tetragonal TiTaGe2Sb2 (P4mm) | DFT-r2SCAN | atomic volume 18.9 Å3/atom
hexagonal Ta4ZnC2P (P-6m2) | DFT-r2SCAN | atomic volume 13.9 Å3/atom
triclinic C10H14MnN8O2 (P-1) | r2SCAN+rVV10 | atomic volume 9.8 Å3/atom; vs experimental value: volume = 10.47 Å³/atom (123 K, diffraction)
Rb5CuO2Te (P4/mmm) | r2SCAN+rVV10 | atomic volume 32.0 Å3/atom
Li4Fe2O5 (Cmmm) | r2SCAN+U | atomic volume 9.2 Å3/atom
La6CBi2 (Fm-3m) | r2SCAN+rVV10 | atomic volume 29.7 Å3/atom
Mg2ZrPd3 (P-3m1) | DFT-r2SCAN | atomic volume 16.9 Å3/atom
monoclinic Cs3Tl2PuO6 (C2/m) | r2SCAN+U | atomic volume 22.2 Å3/atom